First-principles data

HSE06 run on tetragonal Rb2RaSiS4 in I-42m, no. 121 finished: calculated band gap = 3.82 eV
PBE run on Ba2YGaTe5 in Cmc21 finished: calculated band gap = 0.47 eV [experiment: band gap = 1.08 eV (powder, diffuse reflectance)]
HSE06 run on orthorhombic BaYCuTe3 in Cmcm, no. 63 finished: calculated band gap = 1.17 eV
GW (G₀W₀@r2SCAN) run on orthorhombic Cs2Zn2BeSe4 in C222, no. 21 finished: calculated band gap = 3.74 eV
HSE06 run on monoclinic CaCO2(SO4) in C2, no. 5 finished: calculated band gap = 6.55 eV
PBE run on antiperovskite Nd3PbN (remark: 4f levels left out) finished: calculated band gap = 0.00 eV
r2SCAN+rVV10 run on tetragonal CaNi2Ge2 in I4/mmm, no. 139 finished: calculated band gap = 0.00 eV
GW (G₀W₀@HSE06) run on B1 MgSe finished: calculated band gap = 3.71 eV [experiment: MgSe (zinc blende, F-43m): band gap = 4.05 eV (300 K)]
GW (G₀W₀@r2SCAN) run on K2NiF4-type Rb2ZnF4 in I4/mmm, start: r²SCAN finished: calculated band gap = 8.65 eV
HSE06 run on Tl2CaF4 in Pbam finished: calculated band gap = 3.28 eV
HSE06 run on monoclinic MgHf2TaN5 in Cm, no. 8 finished: calculated band gap = 2.92 eV
r2SCAN+rVV10 run on monoclinic AcSnN in P21/c, no. 14 finished: calculated band gap = 0.00 eV